DFT results

SnGe4O9 (C2); the study of doping limits (r2SCAN, against HSE06's band edges); n-type dopability limit below the conduction-band minimum (CBM) 1.69 eV
Ba2GeAs2 (P21/c), (22-1) surface; r2SCAN+rVV10; γ_surf 0.6 J m-2
Ga8Sn (I4/mmm); DFT-r2SCAN; mass per unit volume 6.54 g/cm³; E_hull (compound itself excluded from the hull) 170 meV atom⁻¹; atomization energy per atom 2.72 eV per atom; density of states at the Fermi energy 0.39 per eV per atom
melilite-type Sr2CoGe2O7; r2SCAN+U; K_0 85 GPa
Sc3Ge4 (Cmcm); r2SCAN+rVV10; shear modulus G 60 GPa; Young's modulus of elasticity 148 GPa
Mn2TaSe6 (C2/m); r2SCAN+rVV10; cell volume per atom 22 Å3/atom
MnPdGe (Pnma); DFT-r2SCAN (remark: the magnetic order is undecided); net magnetization 0.0 Bohr magnetons per atom [lab value: MnPdGe (P-62m): net moment = 1.17 μB/atom (at 6 K)]
ordered Mg0.5Hg0.5S (P-4m2), (001) facet, different surface termination; r2SCAN+rVV10 (remark: may be polar); γ_surf 1.7 J m-2